First-principles data

Task: estimate the DFT-PBEsol result for cubic intermetallic TiAuZn2 [F-43m].
Answer: atomic volume 15.1 Å³/atom

Q: What does DFT-PBEsol give for Al2SbAs [Cmmm]?
A: The atomic volume is 27.2 Å³/atom.

Task: estimate the DFT-PBEsol result for monoclinic intermetallic PtPd2Ag6 [C2/m].
Answer: atomic volume 15.9 Å³/atom

Q: What does SOGGA give for orthorhombic strontium nickel ruthenium germanide Sr2NiRu3Ge4 [C222]?
A: The atomic volume is 18.2 Å³/atom.

Q: What does EAM (force field) give for orthorhombic intermetallic Fe2Co [Fmmm]?
A: The atomic volume is 11.5 Å³/atom.

Task: estimate the DFT-HSE06 result for orthorhombic Ga4SnSb2Te [Fmm2].
Answer: atomic volume 29.4 Å³/atom

Task: estimate the DFT-r2SCAN result for Li2CdSb [Fm-3m].
Answer: atomic volume 19.4 Å³/atom

Task: estimate the DFT-r2SCAN result for orthorhombic intermetallic MgIrLiZn [F222].
Answer: atomic volume 14.2 Å³/atom

Q: What does SevenNet-0 (machine-learned potential) give for orthorhombic intermetallic Ti8Al5Ga [Immm]?
A: The atomic volume is 16.6 Å³/atom.

Q: What does rVV10 give for BiSbSe3 [Pmn21]?
A: The atomic volume is 29.3 Å³/atom.

Task: estimate the DFT-PBEsol result for orthorhombic BaCu2InSe2S2 [Fmm2].
Answer: atomic volume 23.0 Å³/atom

Task: estimate the DFT-r2SCAN result for Pt2Sn3 [R-3c].
Answer: atomic volume 22.9 Å³/atom
Measurements on Pt2Sn3 (P63/mmc) find a volume of 21.08 Å³/atom (diffraction).